Calculated properties

10H-zinc monosulfide, relaxed from P63mc / LDA / formation energy per atom: -0.91 eV atom⁻¹ [experiment: ZnS (β, F-43m): formation enthalpy -203 kJ/mol]
Ti3Mo3Al2C4 (P3m1) / PET-OMat-S (machine-learned potential) / formation energy per atom: -0.51 eV atom⁻¹
In6AsSb5 (Cm, No. 8) / rSCAN (remark: doubtful: it includes the strain energy of another functional's geometry) / formation energy per atom: -0.25 eV atom⁻¹
Ti2HfMoSi4 (Pmm2) / GGA-PBEsol (remark: doubtful: it includes the strain energy of another functional's geometry) / formation energy per atom: -0.46 eV atom⁻¹
Ga4AlPAs4 (R3m, No. 160) / GGA-PBEsol / formation energy per atom: -0.35 eV atom⁻¹
Sc2AlBiO6 (R3), R3 order with 88% unlike pairs / MACE-MPA-0+D3(BJ) (machine-learned potential) / formation energy per atom: -2.97 eV atom⁻¹
ZrWC2 (P-6m2) / r²SCAN / formation energy per atom: -0.18 eV atom⁻¹
PtSi (platinum monosilicide) (F-43m, No. 216) / LDA (remark: doubtful: it includes the strain energy of another functional's geometry) / formation energy per atom: -0.34 eV atom⁻¹ [experiment: PtSi (Pnma): formation enthalpy -120 kJ/mol (298.15 K)]
VMoSeTe3 (P3m1, No. 156) / rev-vdW-DF2 / formation energy per atom: -0.36 eV atom⁻¹
Hg5S2Se2Te (I-4m2, No. 119) / GGA-PBEsol / formation energy per atom: -0.17 eV atom⁻¹
V2CSi (R-3m, No. 166) / GGA-PBEsol (remark: doubtful) / formation energy per atom: -0.52 eV atom⁻¹
ordered ZnS0.5Se0.5 (Amm2, No. 38) / LDA / formation energy per atom: -0.44 eV atom⁻¹
Cu2Al3 (P-3m1) / GGA-PBEsol / formation energy per atom: -0.17 eV atom⁻¹
NaCuNb2O6 (R3, No. 146) / GGA-PBEsol / formation energy per atom: -2.24 eV atom⁻¹
LaLuAl2O6 (R32, No. 155) / r²SCAN / formation energy per atom: -3.56 eV atom⁻¹
Fe6NiO8 (P-1) / PBE+U / formation energy per atom: -1.47 eV atom⁻¹
PbCdF4 (P4/mmm, No. 123) / SevenNet-l3i5 (machine-learned potential) / formation energy per atom: -2.32 eV atom⁻¹
Hf2N2O (I4/mmm, No. 139) / GGA-PBEsol (remark: doubtful) / formation energy per atom: -2.22 eV atom⁻¹
Pb2SnS2Se (I4mm) / GGA-PBEsol / formation energy per atom: -0.50 eV atom⁻¹
ZnHgF3 (R-3c, No. 167) / SevenNet-l3i5 (machine-learned potential) / formation energy per atom: -1.75 eV atom⁻¹
B2 MgAu (Pm-3m) / r²SCAN / formation energy per atom: -0.63 eV atom⁻¹
ordered CoGe0.5Si0.5 (P4/mmm, No. 123) / LDA / formation energy per atom: -0.36 eV atom⁻¹
HfTi2TaO8 (Cmmm, No. 65) / GGA-PBEsol / formation energy per atom: -3.16 eV atom⁻¹
TlCuMnN2 (P-4m2) / BLYP / formation energy per atom: 0.14 eV atom⁻¹
Hf4InAlC2 (P-6m2, No. 187) / GGA-PBE / formation energy per atom: -0.73 eV atom⁻¹
Ge2CO2 (I-4m2, No. 119) / LDA (remark: doubtful: it includes the strain energy of another functional's geometry) / formation energy per atom: -0.83 eV atom⁻¹
C11b niobium disilicide / LDA / formation energy per atom: -0.53 eV atom⁻¹ [experiment: NbSi2 (P6222): formation enthalpy -32.1 kcal/mol (298 K)]
GeSi3O8 (R3m) / LDA / formation energy per atom: -2.78 eV atom⁻¹
NaBiRu2O6 (P4mm, No. 99) / WC (remark: doubtful: it includes the strain energy of another functional's geometry) / formation energy per atom: -1.16 eV atom⁻¹
ZrSSe (P3m1, No. 156) / revTPSS (remark: doubtful: it includes the strain energy of another functional's geometry) / formation energy per atom: -1.49 eV atom⁻¹
Sr2GeReO6 (P-3m1, No. 164) / BLYP (remark: not the ground state; doubtful: it includes the strain energy of another functional's geometry) / formation energy per atom: -1.97 eV atom⁻¹
Sn4PbSi3 (Pmm2) / r²SCAN / formation energy per atom: 0.20 eV atom⁻¹